* AgCrSe2 (R3m): r2SCAN and PBEsol+U electronic part of the relative permittivity (εel) 14.9, ionic dielectric constant 4.05, optical index n 3.86, birefringence Δn 0.173, reflectivity below the band gap 0.346, electronic polarizability 16.6 Å³ per formula unit
* monoclinic Na₃Fe₂SbO₆ (C2/m): r2SCAN+U average volume per atom 11 Å³/atom; vs lab value: volume 11.28 Å³/atom (298 K, diffraction)
* cubic Ba₂AuAs (Fm3̄m), n-type conduction: HSE06+SOC S at carrier concentration 1e+18 cm⁻³ and T = 900 K -413 uV/K, S at carrier concentration 1e+19 cm⁻³ and T = 900 K -407 uV/K, S at carrier concentration 1e+20 cm⁻³ and T = 900 K -221 uV/K, S at carrier concentration 1e+21 cm⁻³ and T = 900 K -76 uV/K
* monoclinic HfZrSeS₅ (Pm), at 600 K: r2SCAN+rVV10 3rd-order/2nd-order force ratio in percent for thermal displacements with classical statistics 23, percent 4-phonon contribution to τ⁻¹ of heat-carrying phonons 12, coherences' conductivity κC as a percentage of total lattice thermal conductivity 4
* grumiplucite (Bi2HgS4) (C2/m), holes: r2SCAN+SOC (remark: The undoped crystal's own electrons and holes change the coefficient by 10 μV/K or more up to 10¹⁸ per cm³ at 900 K, and the second set's often at heavier doping and lower temperature too. Those values hang on the gap, and on giving electrons and holes the same relaxation time. r2SCAN usually makes a gap too narrow. HSE06 gives these bands a gap of 1.35 eV) maximum S²σ/τ at 300 K for abs(S) ≥ 100 μV/K 6.5 ×10¹⁰ W/(m K² s)
* orthorhombic ScPt₂Si (Cmcm): r2SCAN+SOC (remark: The undoped crystal's own electrons and holes change the coefficient by 10 μV/K or more up to 10²¹ per cm³ at 300 K, up to 10²¹ at 600 K and up to 10²¹ at 900 K, and the second set's often at heavier doping and lower temperature too. Those values hang on the overlap, and on giving electrons and holes the same relaxation time) intrinsic conductivity per unit relaxation time (σ/τ) at T = 300 K 260 ×10¹⁸ per Ω m s, intrinsic conductivity per unit relaxation time (σ/τ) at T = 600 K 260 ×10¹⁸ per Ω m s, intrinsic conductivity per unit relaxation time (σ/τ) at T = 900 K 260 ×10¹⁸ per Ω m s
* hexagonal Ba₂CrNbO₆ (P6₃/mmc): r2SCAN+U Ba root mean square displacement (1D RMSD) at 298 K 0.076 angstrom, Cr root mean square displacement (1D RMSD) at 298 K 0.056 angstrom, Nb root mean square displacement (1D RMSD) at 298 K 0.054 angstrom, O root mean square displacement (1D RMSD) at 298 K 0.080 angstrom
* Cu2CdSiTe2Se2 (Fmm2), holes: r2SCAN+SOC (remark: The undoped crystal's own electrons and holes change the coefficient by 10 μV/K or more up to 10¹⁸ per cm³ at 600 K and up to 10¹⁹ at 900 K, and the second set's often at heavier doping and lower temperature too. Those values, of which some even have their sign reversed, hang on the gap, and on giving electrons and holes the same relaxation time. r2SCAN usually makes a gap too narrow. HSE06 gives these bands a gap of 1.08 eV) (S²σ/τ)_max at T = 300 K 16 ×10¹⁰ W/(m K² s), (S²σ/τ)_max at T = 600 K 42 ×10¹⁰ W/(m K² s), (S²σ/τ)_max at T = 900 K 65 ×10¹⁰ W/(m K² s)